Simulation summary

compound  space group  system  theory  remark  result  measured
YSc$_2$Al$_2$Sb$_5$  R3m, rhombohedral  -  PBE  -  density 5.412 g/cm³; mean distance to the nearest neighbour 2.911 Å; lattice constant a 4.124 Å; lattice constant c 52.60 Å; mean distance from the Sb site to its 6 nearest neighbours 2.959 Å  -
wurtzite InN  P6$_3$mc, hexagonal  uniaxial [0001] strain of +0.8%  mBJ  -  computed band gap 0.8 eV  unstrained InN (wurtzite, P63mc): band gap = 0.7 eV (298 K, approximate)
ZrSn3S4Se4  P3m1  -1.2% biaxial strain in the (0001) plane  PET-MAD-S 1.6+D3(BJ) (machine-learned potential)  -  volume 24 Å³ per atom  -
YAlO$_3$  R-3c, rhombohedral  -  PBEsol  -  static dielectric constant 56  YAlO3 (Pnma): static permittivity = 16 (300 K, at 10 GHz)
ordered BaZr$_{0.5}$Ti$_{0.5}$O$_3$  P4/mmm, tetragonal  (110) in-plane biaxial strain of -2.4%  SevenNet-0+D3(BJ) (machine-learned potential)  -  energy relative to the unstrained cell 17.96 meV/atom; mean in-plane stress, positive in tension -8.960 GPa  -
Sr2RuSnO6  P4/mmm  -  MACE-MPA-0 (machine-learned potential)  not the ground state; without LO-TO splitting  highest zone-center phonon 724 cm⁻¹  -
alpha-cristobalite SiO2  P41212  +2.4% biaxial strain in the (001) plane  revPBE+D3(BJ)  -  volume 14 Å³ per atom  unstrained SiO2 (P41212): volume = 14.27 Å³/atom (diffraction)
alpha-WO$_3$  P4/ncc, tetragonal  biaxially strained by +3% in the (100) plane, cell otherwise fixed  PBE  doubtful  electron effective mass 0.26 electron masses  unstrained WO3 (P21/c): electron mass = 0.9 m_e (298 K, approximate value)
γ-InSe  -  uniaxial [11-20] strain of +0.8%  PET-OMat-S+D3(BJ) (machine-learned potential)  -  energy relative to the unstrained cell 0.305 meV/atom; uniaxial stress, positive in tension 0.414 GPa  -
Ga$_3$PAs$_2$  I-4m2, tetragonal  -  PET-OMAD-S (machine-learned potential)  -  volume 22 Å³ per atom  -
Mg10AlBi  C2  -  vdW-DF-C09  doubtful: the k-mesh, or the interpolation on it, may be too coarse  density of states within about 0.4 eV of the Fermi level 0.428 states/eV per atom  -
LiAgTa$_2$O$_6$  R32, rhombohedral  (0001) in-plane biaxial strain of +3%  PBE  -  volume 12 Å³ per atom  -
GaIn3N4  Pm  -  PET-OMAD-S (machine-learned potential)  -  volume 14 Å³ per atom  -
NaBiTe2  R3m  -  PET-OMat-S (machine-learned potential)  doubtful: it relaxed to a cell whose proportions differ from the given one's by over 8%  volume 44 Å³ per atom  -
Ni$_7$Si$_4$  P-6m2, hexagonal  (0001) in-plane biaxial strain of +1%  PBEsol  -  strain normal to the (0001) plane -0.580 %  -
delafossite CuAlO2  R-3m  +2.4% biaxial strain in the (0001) plane  LDA  -  energy relative to the unstrained cell 11.89 meV/atom; mean in-plane stress, positive in tension 7.866 GPa  -
Ag$_2$LiScCl$_6$  Fm-3m, cubic  3 GPa  r2SCAN  -  volume 21 Å³ per atom  -
GaAlBN3  P3m1  at 1.5 GPa  PBEsol  -  electron effective mass 0.37 electron masses  -
TiTaRuAl  P4mm, tetragonal  -  PET-OMat-S (machine-learned potential)  without LO-TO splitting  highest zone-center phonon 295 cm⁻¹  -
LiF  Fm-3m  +1.6% uniaxial strain along [001], other dimensions held  r²SCAN+D4  -  computed smallest direct gap 10.51 eV  unstrained LiF (Fm-3m): band gap = 14.0 eV (approximate value)
GeSb2SeTe3  -  sheet, +3% biaxial strain in its plane  PBEsol  -  energy relative to the unstrained cell 12.77 meV/atom; mean in-plane stress, positive in tension 2.994 N/m  -
La$_2$Al$_3$Pb  Pmm2, orthorhombic  -  PET-OMat-S (machine-learned potential)  without LO-TO splitting  highest zone-center phonon 385 cm⁻¹  -
CrAsS$_4$  -  sheet, strained +2.25% along both in-plane axes  LDA+U  not the ground state  magnetic moment 0.5 μB per atom  -
TiGe$_3$O$_8$  C2/m, monoclinic  -  PBE0  -  computed smallest direct gap 4.471 eV  -
AuC$_6$  P6/mmm, hexagonal  9 GPa  r²SCAN+SOC  -  density of states within about 0.2 eV of the Fermi level 0.134 states/eV per atom  -
CoRhS$_2$Br$_2$  -  sheet, same cell size and shape as CoCrS$_2$Br$_2$  LDA  doubtful  work function 5.9 eV  -
Ga5AlP6  Cm  -  PBE  -  volume 21 Å³ per atom  -
rutile WO$_2$  -  -  LAK  doubtful: it includes the strain energy of another functional's geometry  formation energy -2.0 eV per atom  WO2 (P21/c): formation enthalpy = -589.9 kJ/mol, or -2.038 eV/atom (298 K)
SnBi2Te4  -  sheet  PBEsol  without LO-TO splitting  highest zone-center phonon 144 cm⁻¹  -
GaGe$_2$SbS$_5$  -  sheet, same cell size and shape as ScGe$_2$SbS$_5$  AM05  -  computed band gap 0.7 eV  -
W2AlC  P63/mmc  -  MS2  -  density of states within about 0.2 eV of the Fermi level 0.676 states/eV per atom  -
TiTa$_2$NbSi$_8$  Pmm2, orthorhombic  -  MACE-MPA-0 (machine-learned potential)  -  bulk modulus 166 GPa  -